Simulation summary

Within PET-OMat-S (machine-learned potential), CrTiN2 [P3m1] (+0.75% uniaxial deformation along [0001]) is found to have an energy relative to the unstrained cell of 0.579 meV/atom and a uniaxial stress, positive in tension of 1.372 GPa. Na4SnO4 [P-1] (-1% uniaxial strain along [001]) was studied in DFT-PBE, where its volume equals 15.5 Å³ per atom. Measurements on unstrained Na4SnO4 (P-1) find a volume of 15.05 Å³/atom (293 K, diffraction). Within PET-OMat-S (machine-learned potential), FeSe [P4/nmm] (remark: not the ground state; doubtful: it includes the strain energy of another functional's geometry) is found to have an energy of formation of -0.27 eV per atom. In the lab, it shows a formation enthalpy of -0.358 eV/atom (298 K). NbVK2O6 [Fm-3m] was studied in rSCAN, where its volume equals 11.9 Å³ per atom. AgP2TaSe6 [C2] was studied in r²SCAN+rVV10 (remark: doubtful: it includes the strain energy of another functional's geometry), where its energy of formation equals -0.25 eV per atom. In2AlGaAs4 [Pm] (+1.5% biaxial strain in the (010) plane) was studied in DFT-PBE, where its volume equals 27.0 Å³ per atom. Within DFT-PBE, SiGe [I-4m2] is found to have a density of states within about 0.2 eV of the Fermi level of 0.375 states/eV per atom and a mean Fermi velocity of 13.12 10⁵ m/s. PbSiSb2 [R3m] (at 1 GPa) was studied in DFT (LDA) (remark: doubtful: the k-mesh, or the interpolation on it, may be too coarse), where its density of states within about 0.2 eV of the Fermi level equals 0.356 states/eV per atom. Ga5AlN6 [Cm] was studied in PET-OMAD-S (machine-learned potential), where its lowest optical phonon at the zone centre (negative if imaginary) equals 117.5 cm⁻¹. Within CHGNet 0.3.0 (machine-learned potential), SnIn3Au4 [Pmm2] (ε = -3.6% along [001], all other strain components zero) (remark: doubtful: it relaxed to a cell whose proportions differ from the given one's by over 8%) is found to have an energy relative to the unstrained cell of 6.953 meV/atom and a uniaxial stress, positive in tension of -2.991 GPa. Within DFT (LDA), paraelectric lithium niobate (P = 1.5 GPa) (remark: doubtful) is found to have a hole mass (harmonic mean over directions) of 1.727 m_e. Within DFT-PBE, ZrAl6SrO12 [C2] (-3% biaxial strain parallel to (100)) is found to have a lattice constant a of 10.63 Å, a lattice constant b of 8.539 Å, a lattice constant c of 5.817 Å, a density of 3.683 g/cm³, a mean distance to the nearest neighbour of 1.804 Å and a shortest distance from Sr to its first shell of neighbours of 2.393 Å. NbZr3C4 [R-3m] was studied in MACE-MPA-0 (machine-learned potential), where its energy of formation equals -0.81 eV per atom. Within DFT-PBE, TlCo2Tb2 [C2/c] is found to have a volume of 20.4 Å³ per atom. Within r²SCAN+D3(BJ), SnSiO4 [Cmmm] (+6.75% shear deformation between [001] and [010]) is found to have a calculated smallest direct gap of 3.059 eV. Within DFT-PBE, Hg2SeTe [P3m1] is found to have a lowest optical phonon at the zone centre (negative if imaginary) of 18.30 cm⁻¹. NiZrSi2 [Pmn21] (-0.8% biaxial strain parallel to (001)) was studied in DFT-PBE, where its volume equals 14.3 Å³ per atom. Within DFT (LDA), ZnMg3O4 [Pm-3m] is found to have a transverse speed of sound in a polycrystal of 5.103 km/s and an elastic Debye temperature of 805.5 K. Within DFT-PBEsol, Cs2PtBr3F3 [Fmm2] is found to have a volume of 28.4 Å³ per atom. Within DFT-HSE06, CdI2-type hafnium disulfide (ε_biax = +1% in the (0001) plane, all other strains zero) is found to have a calculated smallest direct gap of 2.695 eV. InScN2 [R-3m] was studied in DFT-PBEsol, where its calculated smallest direct gap equals 2.520 eV. Within DFT-PBEsol, Al3InSc2N6 [Cm] (-4.5% biaxial strain parallel to (001)) is found to have an energy relative to the unstrained cell of 59.60 meV/atom and a mean in-plane stress, positive in tension of -19.15 GPa. BiSnAu2 [P-6m2] was studied in DFT-PBEsol, where its density of states within about 0.2 eV of the Fermi level equals 0.421 states/eV per atom, its Drude plasma energy (mean over directions) equals 7.174 eV, its Drude plasma energy (in the basal plane) equals 7.479 eV, its Drude plasma energy (along c) equals 6.521 eV, its resistivity times mean free path, ρλ (mean over directions) equals 11.00 10⁻¹⁶ Ω m² and its resistivity times mean free path, ρλ (in the basal plane) equals 10.28 10⁻¹⁶ Ω m². Within Tersoff (force field), wurtzite zinc oxide (+0.75% uniaxial deformation along [11-20]) (remark: without LO-TO splitting) is found to have a top optical phonon of 673 cm⁻¹. When unstrained ZnO (P63mc) is measured, the highest zone-centre phonon is 551.7 cm⁻¹ (single crystal, 10 K, inelastic neutron scattering). Within MACE-MPA-0 (machine-learned potential), Zn2PbGeO6 [R3] is found to have an elastic constant C44 of 58.39 GPa, a Poisson's ratio (Hill average) of 0.326, a longitudinal speed of sound in a polycrystal of 5.823 km/s, a transverse speed of sound in a polycrystal of 2.958 km/s and an elastic Debye temperature of 438.8 K. Sn3SiO8 [Immm] was studied in DFT (LDA), where its mean electron mass equals 0.21 electron masses. Within rev-vdW-DF2, GeSnO2 [Pma2] is found to have an energy of formation of -1.33 eV per atom. Within DFT-HSE06, In2Ca2O5 [Pmm2] is found to have a calculated smallest direct gap of 2.817 eV. BaSrTi2O6 [P4/mmm] (+2.4% uniaxial strain along [100], other dimensions held) was studied in DFT-r2SCAN, where its energy relative to the unstrained cell equals 7.401 meV/atom and its uniaxial stress, positive in tension equals 7.813 GPa. Within r²SCAN+rVV10, Ga3In2P5 [R3m] is found to have a hole mass (harmonic mean over directions) of 0.250 m_e. ZnCdS2 [P3m1] was studied in PBE0, where its calculated band gap equals 3.01 eV. RuNbO4 [Cmmm] (+0.8% biaxial strain in the (100) plane) was studied in LAK, where its net moment equals 0.17 μB per atom.